First-principles data

Compound  Space group  Case  lab value  Theory  Result
Cd2Zn5Te7  R3m  Tl substituting for Cd (site 1 of 2), 1 in 6  -  r2SCAN  a-axis length 4.408 Å; lattice parameter c 76.72 Å; ⟨d⟩ from the doped site to its 4 NNs 2.977 Å; volume change per atom 1.101 %
monoclinic Cd₄SSe₃  Pm, monoclinic  -  -  HSE06  a-axis length 7.453 Å; unit cell dimension b 4.303 Å; lattice parameter c 14.02 Å
A-type Y₂O₃  -  point defect W_Y, substituted fraction x = 1/18  -  r2SCAN  a-axis length 3.641 Å; lattice parameter c 5.847 Å; ⟨d⟩ from the doped site to its 7 NNs 2.361 Å; volume change per atom -0.802 %
LiBC4N4  P-43m  Ge substituting for B, 1 in 4  -  r2SCAN  a-axis length 5.576 Å; ⟨d⟩ from the doped site to its 4 NNs 1.893 Å; volume change per atom 4.806 %
monoclinic Ba₂GeNAs  P2₁/m, monoclinic  -  -  r2SCAN  a-axis length 7.063 Å; unit cell dimension b 4.203 Å; lattice parameter c 9.658 Å
rhombohedral ZnMg₄Se₅  R3m, rhombohedral  -  -  HSE06  a-axis length 4.166 Å; lattice parameter c 51.13 Å; calculated density 3.614 g/cm^3; avg. NN distance rNN 2.539 Å; minimum atomic pair distance r_min 2.468 Å
SrCu2Al3  P6/mmm  -  -  r2SCAN  a-axis length 5.499 Å; lattice parameter c 4.102 Å; calculated density 4.570 g/cm^3; avg. NN distance rNN 2.691 Å; mean nearest-neighbour (NN) distance of strontium for a coordination number of 18 3.345 Å
trirutile-type Ta₂NiO₆  -  point defect C_Ni, substituted fraction x = 1/4  -  r2SCAN  a-axis length 4.752 Å; lattice parameter c 9.245 Å; ⟨d⟩ from the doped site to its 6 NNs 2.293 Å; volume change per atom 2.820 %
InNiF6  R-3  -  -  r2SCAN  a-axis length 5.076 Å; lattice parameter c 13.74 Å; calculated density 4.673 g/cm^3; avg. NN distance rNN 1.919 Å; minimum atomic pair distance r_min 1.896 Å
YTaN2  R-3m  O substituting for N, 1 in 14  -  r2SCAN  a-axis length 3.240 Å; lattice parameter c 16.08 Å; ⟨d⟩ from the doped site to its 6 NNs 2.395 Å; volume change per atom 0.226 %
tetragonal Ag₄TiSc  P4/mmm, tetragonal  point defect Pd_Ag (next to 5 Ag, 4 Sc and 1 Ti), substituted fraction x = 1/16  -  r2SCAN  a-axis length 3.454 Å; lattice parameter c 8.857 Å; ⟨d⟩ from the doped site to its 10 NNs 2.857 Å; volume change per atom -0.654 %
Sc6ReO12  R-3  -  a = 9.248, c = 8.72 Å (single crystal, single-crystal X-ray diffraction)  HSE06  a-axis length 9.241 Å; lattice parameter c 8.687 Å; calculated density 5.024 g/cm^3; avg. NN distance rNN 1.988 Å; minimum atomic pair distance r_min 1.907 Å
tetragonal Au₃La₂  I4/mmm, tetragonal  point defect Pt_Au (next to 6 Au and 8 La), substituted fraction x = 1/15  -  r2SCAN  a-axis length 3.849 Å; lattice parameter c 16.81 Å; ⟨d⟩ from the doped site to its 14 NNs 3.472 Å; volume change per atom -1.034 %
orthorhombic Mo₅W₇  Cmmm, orthorhombic  point defect Re_W (site 2 of 3), substituted fraction x = 1/14  -  r2SCAN  a-axis length 6.323 Å; unit cell dimension b 18.92 Å; lattice parameter c 3.160 Å; ⟨d⟩ from the doped site to its 8 NNs 2.733 Å; volume change per atom -0.295 %
Heusler GaMnCo₂  -  point defect Zn_Mn, substituted fraction x = 1/8  -  r2SCAN  a-axis length 5.712 Å; ⟨d⟩ from the doped site to its 8 NNs 2.424 Å; volume change per atom 1.816 %
tetragonal NiSrGe₃  I4mm, tetragonal  point defect Fe_Ni, substituted fraction x = 1/5  -  r2SCAN  a-axis length 4.362 Å; lattice parameter c 9.982 Å; ⟨d⟩ from the doped site to its 5 NNs 2.336 Å; volume change per atom -0.025 %
orthorhombic Nb₆Ta₂AsP₇  Amm2, orthorhombic  -  -  r2SCAN  a-axis length 3.355 Å; unit cell dimension b 6.683 Å; lattice parameter c 23.00 Å
monoclinic V₃Ti₃Zr₂N₄  Pm, monoclinic  point defect S_N (next to 2 Ti and 4 V), substituted fraction x = 1/8  -  r2SCAN  a-axis length 5.270 Å; unit cell dimension b 3.033 Å; lattice parameter c 9.680 Å; ⟨d⟩ from the doped site to its 6 NNs 2.261 Å; volume change per atom 3.549 %
BaAl2O4  P6322  -  a = 5.224, c = 8.795 Å  HSE06  a-axis length 5.208 Å; lattice parameter c 8.885 Å
cubic FeWV₂  Fm3̄m, cubic  point defect Nb_V, substituted fraction x = 1/16  -  r2SCAN  a-axis length 5.950 Å; ⟨d⟩ from the doped site to its 8 NNs 2.619 Å; volume change per atom 1.299 %
trigonal Sn₂Al₃CoSc₃  P31m, trigonal  point defect In_Al, substituted fraction x = 1/9  -  r2SCAN  a-axis length 7.007 Å; lattice parameter c 4.073 Å; ⟨d⟩ from the doped site to its 10 NNs 2.907 Å; volume change per atom 1.404 %
rhombohedral Al₃Ga₂N₃P₂  R3m, rhombohedral  point defect Ge_Al (next to 1 N), substituted fraction x = 1/12  -  r2SCAN  a-axis length 3.404 Å; lattice parameter c 42.66 Å; average distance from the dopant site to its nearest neighbor 1.958 Å; volume change per atom 0.394 %
Mn5Si3-type Y₅Si₃  -  point defect Al_Si, substituted fraction x = 1/12  -  r2SCAN  a-axis length 8.477 Å; lattice parameter c 6.425 Å; ⟨d⟩ from the doped site to its 11 NNs 3.234 Å; volume change per atom 0.953 %
cubic Al₇Au  Fm3̄m, cubic  -  -  r2SCAN  a-axis length 7.984 Å